Computed values

Crystal & Space group & System & experiment & Functional & Result \\
\hline
zinc-blende cadmium telluride & - & (110) face, slab thickness = 9.2 Å & ionisation energy 5.8 eV ((110) face) & revPBE & IP 5.18 eV \\
SnSeS & Imma & neutral sulfur antisite on the selenium site (S_Se), relative to the pure elements, supercell of 24 atoms & - & MACE-MPA-0 (machine-learned potential) & formation energy E_f -0.01 eV \\
palladium nickel germanide (PdNiGe2) & P2_1/m & - & - & PET-OMat-S (machine-learned potential) & shear modulus (VRH average) 44.65 GPa; Young's modulus (Voigt–Reuss–Hill average) 119.6 GPa \\
ZnO (zinc(II) oxide) & R3m & at a (111) biaxial strain of +1% & - & DFT (PBE) & a 3.299 Å; lattice parameter c 7.935 Å \\
intermetallic Sc3Cd & P6_3/mmc & (0001) face, slab thickness = 15.6 Å & - & DFT (PBE) & surface energy 1.17 J/m2 \\
CuPt-ordered GaInAs2 & - & (11-20) face, slab thickness = 4.2 Å & - & RPBE & EA 3.19 eV \\
diamond-cubic germanium & - & (111) face, 6.6 Å thick hydrogen-passivated film & - & DFT (LDA) & surface energy referenced to the bulk and molecular H2 0.161 J/m2 \\
Al2Ga2SbAs3 & Cm & - & - & DFT (PBE) & orientationally averaged effective hole mass (harmonic average) 0.113 m_e; ΔE_mix vs. Cm GaAlSb2 and Cm GaAlAs2 12.48 meV/atom \\